Calculated properties

Compound & Symmetry & System & expt. & Theory & Computed smallest direct gap [eV] \\
\hline
BaS3 & P-421m, no. 113 & (110) biaxial strain, ε = -2% & BaS3 (P-421m): optical gap = 2.6 eV (give or take 0.1, at room temperature, from a Tauc plot of transmittance, on a polycrystalline film) & WC & 1.206 \\
BN & P-6m2, no. 187 & at a pressure of 6 GPa & BN (hexagonal (h-BN), P63/mmc): smallest direct gap = 6.45 eV (film, doped, 300 K, photocurrent excitation spectroscopy) & PBE0 & 6.399 \\
BAlN2 & P-4m2, no. 115 & - & - & HSE06 & 4.403 \\
α-GeTe & R3m & +1.6% biaxial strain in the (0001) plane & - & SCAN & 0.495 \\